First-principles data

Within SevenNet-0 (machine-learned potential), YScTa2O8 in P2, #3 (biaxial ε∥ = +1%, (001) plane) is found to have an atomic volume of 12.8 A^3/atom.
MnGeO4 in Cmmm, #65 was studied in PET-OMat-S (machine-learned potential) (remark: not the ground state), where its atomic volume equals 9.7 A^3/atom.
Pt5InP in P4/mmm, #123 (biaxial ε∥ = -0.75%, (001) plane) was studied in MACE-MPA-0 (machine-learned potential), where its atomic volume equals 16.0 A^3/atom.
beta-quartz GeO2 in P6_222, #180 was studied in PBE+D3(BJ), where its atomic volume equals 16.6 A^3/atom. Experimentally, GeO2 (P42/mnm) has a volume of 9.20 Å³/atom (diffraction).
h-ScN in P63/mmc was studied in LAK, where its atomic volume equals 13.8 A^3/atom. As measured, ScN (Fm-3m) has a volume of 10.94 Å³/atom (diffraction).
AlPb2TaO6 in Pmm2, #25 was studied in DFT-r2SCAN, where its atomic volume equals 12.3 A^3/atom.
Within DFT-PBEsol, 4H-SiC (P63mc symmetry prior to optimization) is found to have an atomic volume of 10.4 A^3/atom. Experiment gives SiC (24-layer polytype, R3m) a volume of 10.37 Å³/atom (diffraction).
Within DFT-PBEsol, ordered Ga0.5Al0.5N in P3m1, #156 (biaxial ε∥ = -0.5%, (0001) plane) is found to have an atomic volume of 10.8 A^3/atom.
Within PW91, Ge5Sn in R32 is found to have an atomic volume of 21.0 A^3/atom.
tetragonal BaNi2As2 in I4/mmm, #139 (uniaxially strained by -1.2% along [110]) was studied in DFT-PBEsol, where its atomic volume equals 19.3 A^3/atom.
B20 CoGe in P213 was studied in DFT-PBE, where its atomic volume equals 12.5 A^3/atom.
Within MACE-MPA-0 (machine-learned potential), ordered Zr0.25Ti0.75MoSi2 in C2, #5 (uniaxially strained by -0.75% along [100]) (remark: doubtful: it relaxed to a cell whose proportions differ from the given one's by over 8%) is found to have an atomic volume of 15.7 A^3/atom.
Within DFT-r2SCAN, HfZrO4 in Pc is found to have an atomic volume of 11.7 A^3/atom.
Zr2TiGeO8 in Cm, #8 (biaxial ε∥ = +3%, (100) plane) was studied in DFT (LDA), where its atomic volume equals 13.2 A^3/atom.
PbSnBr6 in R3 was studied in PET-OMat-S+D3(BJ) (machine-learned potential), where its atomic volume equals 34.1 A^3/atom.
Within MACE-MPA-0 (machine-learned potential), Mn2CrO4 in C2/c, #15 is found to have an atomic volume of 11.7 A^3/atom.
In2Ga2AlP5 in C222 was studied in DFT-PBEsol (remark: doubtful: it relaxed to a cell whose proportions differ from the given one's by over 8%), where its atomic volume equals 22.2 A^3/atom.
Within GFN1-xTB (tight binding), Ag3CuBr4 in R-3m, #166 is found to have an atomic volume of 23.7 A^3/atom.
Within DFT-PBE, β-cristobalite SiO2 in Fd-3m, #227 is found to have an atomic volume of 17.3 A^3/atom. When SiO2 (Fd-3m) is measured, the volume is 15.04 Å³/atom (diffraction).
HfCoNiSi2 in Cmme was studied in PET-OMat-S (machine-learned potential), where its atomic volume equals 13.4 A^3/atom.
ordered Ga0.375Al0.625N in P3m1, #156 (ordered, space group P3m1, 25% unlike pairs) was studied in PET-MAD-S 1.6 (machine-learned potential), where its atomic volume equals 10.8 A^3/atom.
Within PET-MAD-S 1.6 (machine-learned potential), In2Ga2As3Sb in Pm (+2% biaxial strain in the (001) plane) is found to have an atomic volume of 27.7 A^3/atom.
Within rev-vdW-DF2, MgGeSn2O6 in R3, #146 is found to have an atomic volume of 12.4 A^3/atom.
Pt4Ni4Pd3Si5 in Pm was studied in PET-OMat-S (machine-learned potential), where its atomic volume equals 14.1 A^3/atom.